DFT results

Mg2HfZrN4 in P2/m, Li substituting for Mg (site 1 of 2), 1 in 8 by TASK => theoretical maximum gap around the Fermi energy 2.094 eV, theoretical gap between the highest occupied and lowest unoccupied levels 0.000 eV
CuBiHfS4 in Imma, No. 74, neutral hafnium-on-bismuth antisite, 28-atom cell by DFT-PBEsol => theoretical maximum gap around the Fermi energy 0.431 eV, theoretical gap between the highest occupied and lowest unoccupied levels 0.000 eV
MgCd5Te6 in R3, V substituting for Cd (site 1 of 3), 1 in 10 by hybrid DFT (HSE06) (remark: doubtful) => theoretical maximum gap around the Fermi energy 1.122 eV
NaO2Br in P21/c, No. 14 by r²SCAN+rVV10 => theoretical maximum gap around the Fermi energy 2.378 eV, theoretical gap between the highest occupied and lowest unoccupied levels 2.378 eV
Sr3Sn2O7 in Cmcm, No. 63, silicon on the tin site, 12.5% Si by DFT-PBEsol => theoretical maximum gap around the Fermi energy 2.336 eV, theoretical gap between the highest occupied and lowest unoccupied levels 2.336 eV
enargite Cu3AsS4 by hybrid DFT (HSE06) => theoretical maximum gap around the Fermi energy 1.032 eV, theoretical gap between the highest occupied and lowest unoccupied levels 0.976 eV [lab value: band gap 1.24 eV]
MgPb7Se8 in P-1, No. 2, indium on the lead site (site 3 of 4), 1 in 14 by hybrid DFT (HSE06) => theoretical maximum gap around the Fermi energy 0.428 eV, theoretical gap between the highest occupied and lowest unoccupied levels 0.000 eV
Mg2TiO4 in P4122 by r²SCAN-L => theoretical maximum gap around the Fermi energy 3.572 eV, theoretical gap between the highest occupied and lowest unoccupied levels 3.572 eV
pyrite-type ZnO2, arsenic on the oxygen site, 1 in 32 by DFT (r2SCAN) => theoretical maximum gap around the Fermi energy 1.991 eV, theoretical gap between the highest occupied and lowest unoccupied levels 0.000 eV [lab value: ZnO2 (Pa-3): band gap 4.5 eV (nanostructure, optical measurement)]
kyanite (Al2SiO5), manganese on the aluminum site (site 4 of 4), 1 in 8 by optB88-vdW (remark: doubtful) => theoretical maximum gap around the Fermi energy 1.360 eV [lab value: undoped Al2SiO5 (kyanite, P-1): band gap 9.4 eV (300 K, normal-incidence specular reflectance)]
SrBeAsH in P4/nmm, No. 129, neutral hydrogen self-interstitial, 32-atom cell by hybrid DFT (HSE06) => theoretical maximum gap around the Fermi energy 1.559 eV, theoretical gap between the highest occupied and lowest unoccupied levels 0.000 eV
InGa2P3 in P2, No. 3, neutral oxygen in an interstitial position, 24-atom cell by DFT (LDA) => theoretical maximum gap around the Fermi energy 1.131 eV, theoretical gap between the highest occupied and lowest unoccupied levels 1.131 eV
CaZrF6 in Cmme, No. 67 by r²SCAN+rVV10 => theoretical maximum gap around the Fermi energy 7.095 eV, theoretical gap between the highest occupied and lowest unoccupied levels 7.095 eV
In3GaSe3S, isolated sheet by hybrid DFT (HSE06) => theoretical maximum gap around the Fermi energy 2.378 eV, theoretical gap between the highest occupied and lowest unoccupied levels 2.378 eV
AgCu2PS4 in Pmn21, No. 31 by hybrid DFT (HSE06) => theoretical maximum gap around the Fermi energy 2.427 eV, theoretical gap between the highest occupied and lowest unoccupied levels 2.427 eV
macedonite (PbTiO3), erbium on the titanium site, 1 in 8 by hybrid DFT (HSE06) (remark: doubtful) => theoretical maximum gap around the Fermi energy 3.017 eV, net spin magnetisation per cell 3.5 μ_B, maximum spin magnetic moment on a single atom 2.956 μ_B